First-principles data

crystal	space group	functional	calculated VBM–CBM gap [eV]	experiment
RbSeH·H2O	#36	HSE06 hybrid DFT	4.09	-
Y4Mg3	#191	r2SCAN meta-GGA	0.00	-
Sc2RhSi2	#12	r2SCAN meta-GGA	0.00	-
ZrSe3	#11	GW (G0W0@r2SCAN)	1.30	optical gap = 1.2 eV (ZrSe3 type, optical absorption)
C13H18N2O6	#2	HSE06 hybrid DFT	4.05	-
Ba3Sb2O6	#12	HSE06 hybrid DFT	2.04	-
Ag4CuTe3Se8	C2/m	r2SCAN meta-GGA	0.00	-
La3BiSb2	#71	HSE06 hybrid DFT	0.00	-
NiTcO5	C2/c	HSE06 hybrid DFT	2.25	-
LaBS3	P21/m	HSE06 hybrid DFT	2.22	LaBS3 (Pna21): band gap = 2.9 eV (powder, diffuse reflectance)
Ni2In-type SrF2	#194	HSE06 hybrid DFT	8.29	-
C4H12N6O3	#2	HSE06 hybrid DFT	4.84	-
NaSeF5	#62	HSE06 hybrid DFT	6.97	-
CsBiMnSe3	#63	HSE06 hybrid DFT	1.48	-
Ba2AlTeO6	#166	HSE06 hybrid DFT	3.58	-
NaLiSe	#62	HSE06 hybrid DFT	3.49	-
Ba2MoN3	P-1	HSE06 hybrid DFT	1.34	-
(H3O)2C2O2N8	C2/m	HSE06 hybrid DFT	4.24	-
Cs2Cu2MnCl6	#12	HSE06 hybrid DFT	3.30	-
K3Tl3SnBr8	#166	HSE06 hybrid DFT	3.68	-
MnS2	#227	HSE06 hybrid DFT	0.18	MnS2 (Pa-3): band gap = 2.0 eV (approximate value quoted from Zhou et al.)
Y5Mg4Ru	#123	r2SCAN meta-GGA	0.00	-
KMo2P3O14	P21	r2SCAN meta-GGA	3.47	-
α-RuP4	P21/c	GW (G0W0@r2SCAN)	1.28	band gap = 0.38 eV (r, CdP4 type, powder, 300 to 500 K, thermal gap, twice the resistivity activation energy, resistivity vs temperature)
YBiO3	R3c	GW (G0W0@r2SCAN)	4.66	YBiO3 (defective fluorite-type cubic, Fm-3m): smallest direct gap = 3.6 eV (film, spectroscopic ellipsometry and optical transmission)
β-HfNI	-	r2SCAN+rVV10	1.21	-
Y6Zn2Sb	Immm	r2SCAN meta-GGA	0.00	-
Rh2O3(II)	-	GW (G0W0@r2SCAN)	1.47	Rh2O3 (corundum, R-3c): optical gap = 1.22 eV (298 K, indirect, reflectance)
CuAu7Al2	#139	HSE06 hybrid DFT	0.00	-
FeSnF6	#2	HSE06 hybrid DFT	2.51	-
SrV2O6	#162	HSE06 hybrid DFT	2.99	-
NaSr2RuO6	#14	HSE06 hybrid DFT	1.06	-